formula & space group & system & experiment & functional & result \\
\hline
Ce$_{2}$BiN$_{2}$ & I4/mmm, No. 139 & - & - & DFT (r2SCAN) & magnetization M 0.00 Bohr magnetons per atom \\
LaB$_{3}$O$_{6}$ & P6$_{3}$, No. 173 & non-spin-polarized & LaB3O6 (monoclinic, C2/c): density = 4.18 g/cm³ (single crystal) & DFT (PBE) & density ρ 4.78 g/cc; cohesive energy 6.79 eV atom⁻¹ \\
CuInSnSe$_{4}$ & I$\bar{4}$, No. 82 & - & - & HSEsol & magnetization M 0.00 Bohr magnetons per atom \\
RuTe$_{2}$ & Pa$\bar{3}$, No. 205 & - & band gap = 0.39 eV (single crystal, optical absorption) & DFT (r2SCAN) & calculated E$_{gap}$ 0.30 eV \\
LiI$_{7}$O$_{18}$ & P3, No. 143 & - & - & hybrid DFT (HSE06) & calculated E$_{gap}$ 3.61 eV \\
ZnNi$_{5}$O$_{8}$ & P1, No. 1 & - & - & r2SCAN+U & density ρ 5.88 g/cc; energy above the convex hull of competing phases 28 meV atom⁻¹; electronic DOS g(E$_{F}$) 0.05 per eV per atom \\
KTiAs & P4/nmm & - & - & DFT (r2SCAN) & spontaneous magnetization 0.00 T; spin polarization ratio at the Fermi energy (absolute value) 0.0 % \\
LaAlSiO$_{5}$ & P3$_{1}$, No. 144 & - & - & DFT (r2SCAN) & formation energy from the elements -3.37 eV atom⁻¹ \\